Computed values

r2SCAN predicts that La2MgAg4Al3 (P-4m2) has a spontaneous magnetization of 0.019 T and a DOS spin polarization at EF of 8 %.

r2SCAN predicts that Y2CoIrAl (Imm2, no. 44) has an yttrium electric field gradient (Vzz) of -7.24 ×10²¹ V/m², an Y quadrupolar asymmetry parameter ηQ of 0.62, a cobalt electric field gradient (Vzz) of 2.79 ×10²¹ V/m², a Co quadrupolar asymmetry parameter ηQ of 0.52, a modulus of the cobalt nuclear quadrupole coupling e²Qq/h of 28.3 MHz and a max. NQR freq. (Co) of 5.90 MHz.

r2SCAN+rVV10 shifted to the HSE06 gap gives NaAg2SnCl8 (P2/m, no. 10) a refractive index at 589 nm for light polarized along b of 1.84, a refractive index (589 nm, nearly ⊥ bc plane) of 2.04 and an index of refraction at 589 nm for light polarized 10° from the c-axis of 2.04.

r2SCAN gives Ti2RhPtCu2Al2 (P-4m2, no. 115) an elastic constant C11 of 277 GPa, an elastic constant C12 of 96.1 GPa, an elastic constant C13 of 165 GPa, an elastic constant C33 of 208 GPa, an elastic constant C44 of 85.5 GPa and an elastic constant C66 of 21.3 GPa.

r2SCAN predicts that Hf6NbAl5 (Cmmm, no. 65) has an interband contribution to ε2 at 0.5 eV of 73, an interband contribution to ε2 at 0.75 eV of 49, an interband contribution to ε2 at 1 eV of 43, an interband contribution to ε2 at 1.25 eV of 38, an interband contribution to ε2 at 1.5 eV of 28 and an interband contribution to ε2 at 2 eV of 24.

r2SCAN gives Co12Pt17 (I-43m, no. 217) an avg. Bader vol. (Co) of 9.9 Å3 and an avg. Bader vol. (Pt) of 16.4 Å3.

r2SCAN+U gives Co2O(PO4) (I41/amd, no. 141) (remark: One compound that might be among its lowest competing phases, Co6(P3O10)(P2O7)2 (from the Materials Project, space group P2_1/m, with 74 atoms in its primitive cell), went uncalculated, so the energy above the hull may be too low) a formation energy relative to the convex hull of 43 meV/atom.

r2SCAN gives Hf2Pt2Cu2InAl (P-4m2, no. 115) a formation energy per atom of -0.71 eV/atom.

r2SCAN+rVV10 shifted to the HSE06 gap predicts that Ag2ZnSiTe4 (I-42m, no. 121) has an ordinary refractive index at 589 nm of 2.98 and a RI at 589 nm (along c) of 3.60.

r2SCAN+rVV10 predicts that Fr2AuI7 (I4/mmm, no. 139) has an avg. Bader vol. (Fr) of 50.3 Å3, an avg. Bader vol. (Au) of 21.7 Å3 and an avg. Bader vol. (I) of 48.0 Å3.

HSE06 predicts that KNaWF6 (P-31c, no. 163) has a theoretical Eg^dir of 2.08 eV.

r2SCAN+SOC gives IrNb3(PO4)6 (R3, no. 146) an energy separation of the spin-split valence bands of 22 meV, a spin-splitting parameter α of the valence band of 0.09 eV Å, a conduction band spin-splitting energy of 4 meV and a conduction-band spin-splitting coefficient α of 0.06 eV Å.

r2SCAN predicts that Y2Pd9Cu (P4/mmm) has an avg. Bader vol. (Y) of 13.0 Å3, an avg. Bader vol. (Pd) of 17.4 Å3 and an avg. Bader vol. (Cu) of 11.7 Å3.

r2SCAN+rVV10 predicts that PuICl2 (Cmcm, no. 63) has a dNN(Pu–Cl) of 2.87 Å and a dNN(Pu–I) of 3.29 Å.

r2SCAN+rVV10 gives V2S (P4/nmm, no. 129) a lightness in the CIE L*a*b* color space of 76, an a* value of -1, a b* coordinate in CIELAB colour space of 2 and a C* value in CIELAB color space of 2.

r2SCAN gives Na3Ce2YS6 (C2/m, no. 12) a formation energy relative to the convex hull of 4 meV/atom, a crystal binding energy relative to isolated atoms of 4.86 eV/atom and a crystallographic density Dx of 3.61 g/cc.